First-principles data

InPS<sub>4</sub> (space group I-4) was studied in r²SCAN+rVV10, where its formation energy per atom equals -0.49 eV/atom.

Within DFT-r2SCAN, Cs<sub>3</sub>NaO<sub>4</sub>Ti (space group P2<sub>1</sub>3) is found to have a formation energy per atom of -2.15 eV/atom.

Within DFT-r2SCAN, AlCaGe (space group P-6m2) is found to have a formation energy per atom of -0.52 eV/atom.

Within DFT-r2SCAN, Al<sub>2</sub>ScSi (space group I4/mmm) is found to have a formation energy per atom of -0.40 eV/atom.

AsBrGa<sub>2</sub>Se (space group Cmc2<sub>1</sub>) was studied in rev-vdW-DF2, where its formation energy per atom equals -0.53 eV/atom.

Within DFT-r2SCAN, AlC<sub>2</sub>Nb<sub>2</sub>Sc (space group P6<sub>3</sub>/mmc) is found to have a formation energy per atom of -0.68 eV/atom.

Within r²SCAN+rVV10, TeTl (space group Fm-3m) is found to have a formation energy per atom of -0.22 eV/atom. Experimentally, TeTl (I4/mcm) has a formation enthalpy of -45 kJ/mol (at 298 K, by electromotive force measurements).

O<sub>3</sub>SeZn (space group Pnma) was studied in DFT-r2SCAN, where its formation energy per atom equals -1.15 eV/atom. Measurements on O3SeZn (phase not stated) find a formation enthalpy of -155.9 kcal/mol (298 K).